First-principles data

At the an estimate of Ce³⁺'s light (r2SCAN+U ΔSCF and a learned potential's force constants) level, Rb2SrBr4 [Pbam] shows an estimated Ce³⁺ Stokes shift of 0.15 eV and an est. emission FWHM per band (Ce³⁺ doublet, 300 K) of 146 meV.
At the an estimate of Ce³⁺'s light (PBEsol ΔSCF and a learned potential's force constants) level, Li2BaTe2 [P-3m1] shows an estimated Ce³⁺ Stokes shift of 0.16 eV and an est. emission FWHM per band (Ce³⁺ doublet, 300 K) of 154 meV.
According to an estimate of Ce³⁺'s light (PBEsol ΔSCF and a learned potential's force constants), Ca3Al2O6 [R-3m] has an estimated Ce³⁺ Stokes shift of 0.41 eV and an est. emission FWHM per band (Ce³⁺ doublet, 300 K) of 265 meV.
According to an estimate of Ce³⁺'s light (r2SCAN+U ΔSCF and a learned potential's force constants), Ba2SrTeO6 [No. 148] has an estimated Ce³⁺ Stokes shift of 0.40 eV and an est. emission FWHM per band (Ce³⁺ doublet, 300 K) of 285 meV.